formula; space group; system; functional; remark; result; experiment
AsSbSTe2; R3m; at 4 GPa; PET-MAD-S 1.6+D3(BJ) (machine-learned potential); -; lowest optical phonon at the zone centre (negative if imaginary) 50.66 cm⁻¹; -
Hf1 O6 Pb2 Sn1; #12; -; DFT-LDA; -; mean electron mass 0.31 electron masses; -
Al4ZrC4; P-3m1; -3% uniaxial strain along [1-100]; BLYP; -; density of states within about 0.4 eV of the Fermi level 0.116 states/eV per atom; -
La2 Pb1 S6 Sn1; #14; -2.4% strain applied along the [100] axis; DFT (PBEsol); -; "longest distance from Sn to its first shell of neighbours 2.793 Å; mean transverse strain 0.811 %"; -
Al3 B5 N8; #38; pressure: 6 GPa; r2SCAN+D3(BJ); -; volume 9.6 Å³ per atom; -
tetragonal zirconia; -; ε_biax = +2.4% in the (001) plane; DFT (PBE); -; volume 12.0 Å³ per atom; unstrained ZrO2 (P42/nmc): volume 11.13 Å³/atom (diffraction)
C4 Hf1 Si3; #156; pressure: 3 GPa; mBJ; -; mean electron mass 0.55 electron masses; -
Se1 Te1 W1; #187; +3% biaxial strain parallel to (0001), zero out-of-plane strain; rev-vdW-DF2; -; calculated band gap 0.00 eV; -
CdI₂ (cadmium iodide); -; 2D slab; DFT (PBE); without LO-TO splitting; top optical phonon 140 cm⁻¹; -
Br4 Cs1 K1 Pd1; #47; -; DFT (PBEsol); -; calculated band gap 1.26 eV; -
N3 Ta1 W2; #164; in the TaNb₂N₃ lattice; DFT (PBEsol); -; "mean distance to the nearest neighbour 2.172 Å; mean distance from the W site to its 6 nearest neighbours 2.196 Å"; -
Sr2HfTiO6; Amm2; -1.5% uniaxial strain along [010]; DFT (PBEsol); doubtful; hole mass (harmonic mean over directions) 1.465 m_e; -
O8 Sc1 Si2 Ta1; #119; ε_biax = +1.5% in the (110) plane; DFT (PBE); -; calculated band gap 3.57 eV; -
Cd1 Hg1 S4 Zn2; #156; -3% biaxial strain parallel to (0001), zero out-of-plane strain; HSE06 hybrid DFT; -; calculated band gap 1.74 eV; -
Mo1 S1 Se1; -; 2D slab; HSEsol; -; calculated band gap 2.01 eV; -
SnSi5Ge6; Pm; -; GLLB-SC; -; calculated smallest direct gap 0.611 eV; -